Computed values

With HSE06@PBE, we obtain for Cd2HgS3 (space group #156) a calculated band-gap energy of 1.2 eV. With SCAN, we obtain for In3GaSbAs3 (space group #6) ((001)-plane biaxial strain: -2.25%) a calculated band-gap energy of 0.0 eV. Calculations on Si2CN4 (space group #41) with DFT-PBE yield a calculated band-gap energy of 4.4 eV. With PBE+D3(BJ), we obtain for monoclinic H2CdO2 a calculated band-gap energy of 1.7 eV. In the lab, H2CdO2 (P-3m1) shows a band gap of 4.45 eV (nanostructure, 40 nm, optical absorption). With DFT-PBE, we obtain for distrontium copper trioxide (space group #71) ((001)-plane biaxial strain: -2.4%) a calculated band-gap energy of 0.0 eV. Experiment gives unstrained Sr2CuO3 (single-chain cuprate, Immm) a band gap of 1.5 eV. Calculations on Ga2PAs (space group #166) (fixed Al2PAs cell) with DFT-PBEsol yield a calculated band-gap energy of 0.0 eV. In the lab, unstrained Ga2PAs (alloy, F-43m) shows a band gap of 2.0 eV (300 K). Calculations on wurtzite gallium mononitride ((0001)-plane biaxial strain: -1%) with DFT-r2SCAN yield a calculated band-gap energy of 2.4 eV. As measured, unstrained GaN (hexagonal, P63mc) has a band gap of 3.5 eV (0 K). With DFT-HSE06, we obtain for RbNaO (space group #129) a calculated band-gap energy of 2.0 eV. With DFT-PBE, we obtain for HfNbN2 (space group #187) (+2% strain along [11-20], no Poisson relaxation) a calculated band-gap energy of 0.0 eV. With DFT-PBEsol, we obtain for CuAlC2O6 (space group #148) ((0001)-plane biaxial strain: +1.5%) a calculated band-gap energy of 1.4 eV. With HSEsol, we obtain for Y2ScBN4 (space group Cm) a calculated band-gap energy of 2.6 eV. With SCAN, we obtain for SnGeSi4 (space group Imm2) (-0.75% biaxial strain in the (001) plane) a calculated band-gap energy of 0.5 eV. With PBEsol+D3, we obtain for TeSe5 (space group #5) (remark: doubtful: the gap is so narrow that the bands may be crossed or inverted) a calculated band-gap energy of 0.1 eV. Calculations on LiBeAs (space group #129) with DFT-PBE yield a calculated band-gap energy of 1.0 eV. Calculations on In6NP3Sb2 (space group #156) (-2.4% strain along [1-100], no Poisson relaxation) with DFT-r2SCAN yield a calculated band-gap energy of 0.0 eV. With DFT-PBEsol, we obtain for a sheet of SnPt3S2Se6 a calculated band-gap energy of 0.9 eV. Calculations on Pb2SSe (space group #166) with DFT-PBEsol yield a calculated band-gap energy of 0.2 eV. Experimentally, PbS0.5Se0.5 (alloy, Fm-3m) has a band gap of 0.33 eV (300 K). Calculations on tetragonal zirconium(IV) oxide with DFT-HSE06 yield a calculated band-gap energy of 5.7 eV. Experimentally, it has a band gap of 5.8 eV (tetragonal). With DFT-PBEsol, we obtain for TaNb2AsO10 (space group Pm) (-3% uniaxial strain along [010]) a calculated band-gap energy of 0.2 eV. With DFT-PBE, we obtain for CuFe (space group #187) ((10-10)-plane biaxial strain: -1%) a calculated band-gap energy of 0.0 eV. With PBE0, we obtain for brookite titanium(IV) oxide ((010)-plane biaxial strain: -1.6%) a calculated band-gap energy of 4.6 eV. In the lab, unstrained TiO2 (brookite, Pbca) shows a band gap of 3.2 eV (approximate). With DFT-PBE, we obtain for alpha-cristobalite-like carbon dioxide a calculated band-gap energy of 6.5 eV. Calculations on W2MoSi6 (space group C2/m) with DFT-PBEsol yield a calculated band-gap energy of 0.0 eV. Calculations on Pd5B (space group #139) (+2.4% strain applied along the [110] axis) with r²SCAN+rVV10 yield a calculated band-gap energy of 0.0 eV. Calculations on GeBi2Te4 (space group R-3m) (-3% biaxial strain in the (0001) plane) with r²SCAN+rVV10 yield a calculated band-gap energy of 0.6 eV. Experiment gives unstrained GeBi2Te4 (R-3m) a band gap of 0.18 eV. With DFT-PBEsol, we obtain for ditantalum pentoxide (space group #59) ((001)-plane biaxial strain: +2.4%) a calculated band-gap energy of 2.1 eV. In experiments on unstrained Ta2O5 (phase not stated), the band gap is 4.2 eV (300 K). With DFT-PBEsol, we obtain for MoTaS4 (space group #187) (fixed MoReS4 cell) a calculated band-gap energy of 0.0 eV. Calculations on a two-dimensional crystal of WMoS4 with r²SCAN+rVV10 yield a calculated band-gap energy of 1.8 eV. Calculations on WMo3S6Se2 (space group Cm) (+3% biaxial strain in the (100) plane) with DFT-PBE yield a calculated band-gap energy of 0.4 eV. With WC, we obtain for MgCd (space group #156) ((0001)-plane biaxial strain: +4.5%) a calculated band-gap energy of 0.0 eV. Calculations on dirubidium selenide (space group #194) (external pressure of 0.5 GPa) with HSE06@PBE yield a calculated band-gap energy of 2.5 eV. Calculations on HfSiC2 (space group #156) with GW (G₀W₀@PBE) yield a calculated band-gap energy of 1.6 eV.